Computed values

Fe2AlB2 MAB phase | HSE06 | near-Fermi-level density of states (DOS, window half-width ≈ 0.4 eV): 0.186 states/eV per atom | electron spin polarization in an energy window around EF: -18.47 % | max. atomic spin moment ms: 1.813 μB; vs experiment: ordered moment 1.4 μB (orthorhombic AlFe2B2 type, for Fe, neutron powder diffraction)
Ag2SnBr6 in R-3, pressure: 4 GPa | rVV10 | min. optical phonon freq. at Γ (imag. as negative): 29.36 cm⁻¹
cubic zinc telluride, under +4.5% shear between [001] and [110] | HSE06 | computed lowest direct band-gap energy E_dir: 2.062 eV; vs experiment: unstrained ZnTe (F-43m): band gap 2.26 eV
NaBeSb in P-6m2 | mTASK | harmonic average of the effective mass of holes over crystal directions: 0.283 m0